First-principles data

## Ta2Ba3Se9 (space group P21/c, #14)
MS2 results
unit-cell edge length a: 7.363 Å
lattice constant b: 12.541 Å
unit-cell edge length c: 17.668 Å
β: 97.16 deg
observed: a = 7.358, b = 12.374, c = 17.593 Å (monoclinic Ba3TM2Se9 type, 273 K, single-crystal XRD, on the paper's own axes)

## Fe3C-type Pd3Si
PBEsol results
unit-cell edge length a: 5.730 Å
lattice constant b: 7.537 Å
unit-cell edge length c: 5.262 Å
observed: a = 5.735, b = 7.555, c = 5.26 Å (diffraction, on the paper's own axes)

## orthorhombic CuTe
SCAN results
unit-cell edge length a: 3.214 Å
lattice constant b: 3.942 Å
unit-cell edge length c: 7.321 Å
observed: a = 3.155, b = 4.092, c = 6.956 Å (diffraction, on the paper's own axes)

## alpha-FeP4 (space group P21/c)
PBEsol results
unit-cell edge length a: 4.569 Å
lattice constant b: 13.553 Å
unit-cell edge length c: 6.942 Å
β: 101.48 deg

## InNd4SbS9 (space group P43212, #96)
SCAN results
unit-cell edge length a: 10.172 Å
unit-cell edge length c: 27.980 Å
observed: a = 10.072, c = 27.829 Å (293 K, diffraction)

## alpha-CsCl (space group Pm-3m, #221)
revTPSS results
unit-cell edge length a: 4.149 Å
observed: a = 4.12 Å (cubic CsCl type, quoted experimental value)

## hexagonal CdSe
vdW-DF-cx results
unit-cell edge length a: 4.317 Å
unit-cell edge length c: 7.053 Å
observed: a = 6.05 Å

## La5Ge3 (space group P63/mcm, #193)
optB88-vdW results
unit-cell edge length a: 8.996 Å
unit-cell edge length c: 6.900 Å
observed: a = 8.958, c = 6.795 Å (Mn5Si3 type, x-ray diffraction)

## cubic BP
HSE06 results
unit-cell edge length a: 4.524 Å
observed: a = 4.538 Å (zincblende, 298 K)

## LiOH (space group P4/nmm, #129)
vdW-DF-cx results
unit-cell edge length a: 3.568 Å
unit-cell edge length c: 4.321 Å
observed: a = 3.56, c = 4.34 Å (tetragonal)

## FeSi-type OsSi (space group P213)
vdW-DF-cx results
unit-cell edge length a: 4.759 Å
observed: a = 4.729 Å

## PbCu2O2 (space group C2/c)
optB86b-vdW results
unit-cell edge length a: 8.147 Å
lattice constant b: 8.284 Å
unit-cell edge length c: 6.090 Å
β: 132.83 deg
observed: a = 8.223, b = 8.289, c = 6.015 Å (diffraction, on the paper's own axes)

## IrSe2 (space group Pnma, #62)
HSE06 results
unit-cell edge length a: 20.941 Å
lattice constant b: 3.753 Å
unit-cell edge length c: 5.947 Å
observed: a = 20.94, b = 3.74, c = 5.93 Å (diffraction, on the paper's own axes)

## ε-SnCu3 (space group Cmcm, #63)
vdW-DF3-opt2 results
unit-cell edge length a: 5.528 Å
lattice constant b: 48.373 Å
unit-cell edge length c: 4.279 Å
observed: a = 5.521, b = 47.781, c = 4.334 Å (293 K, diffraction, on the paper's own axes)

## In2Li2GeS6 (space group Cc, #9)
rev-vdW-DF2 results
unit-cell edge length a: 12.244 Å
lattice constant b: 7.096 Å
unit-cell edge length c: 12.215 Å
β: 110.39 deg
observed: a = 12.165, b = 7.084, c = 12.131 Å (single crystal, 296 K, single-crystal diffraction, on the paper's own axes)

## 1T-ZrSe2
r²SCAN results
unit-cell edge length a: 3.805 Å
unit-cell edge length c: 6.420 Å
observed: a = 3.774 Å (CdI2 type)

## orthorhombic perovskite MnNaF3
r2SCAN+rVV10 results
unit-cell edge length a: 5.730 Å
lattice constant b: 7.905 Å
unit-cell edge length c: 5.459 Å
observed: a = 5.747, b = 8.004, c = 5.548 Å (diffraction, on the paper's own axes)

## LiEuPSe4 (space group Ama2)
r2SCAN0 results
unit-cell edge length a: 9.835 Å
lattice constant b: 9.949 Å
unit-cell edge length c: 7.534 Å
observed: a = 10.559, b = 10.415, c = 6.492 Å (crystal structure refinement, on the paper's own axes)

## FeB-type ThSi
HSEsol results
unit-cell edge length a: 7.872 Å
lattice constant b: 4.114 Å
unit-cell edge length c: 5.874 Å
observed: a = 7.88, b = 4.15, c = 5.89 Å (diffraction, on the paper's own axes)

## tongbaite (Cr3C2)
vdW-DF2 results
unit-cell edge length a: 5.600 Å
lattice constant b: 2.845 Å
unit-cell edge length c: 11.653 Å
observed: a = 5.53 Å (oP20, on the paper's own axes)

## YAlO3 (space group Pnma)
LAK results
unit-cell edge length a: 5.360 Å
lattice constant b: 7.420 Å
unit-cell edge length c: 5.211 Å
observed: a = 5.32 Å (powder XRD, on the paper's own axes)

## CdYb2S4 (space group Fd-3m, #227)
PBE0 results
unit-cell edge length a: 11.119 Å
observed: a = 11.056 Å (X-ray powder diffraction)

## alpha-Sr3(PO4)2 (space group R-3m)
AM05 results
unit-cell edge length a: 5.395 Å
unit-cell edge length c: 19.805 Å
observed: a = 5.388, c = 19.786 Å (300 K, diffraction)

## alpha-alane (AlH3)
r²SCAN results
unit-cell edge length a: 4.425 Å
unit-cell edge length c: 11.748 Å
observed: a = 4.449, c = 11.804 Å (powder)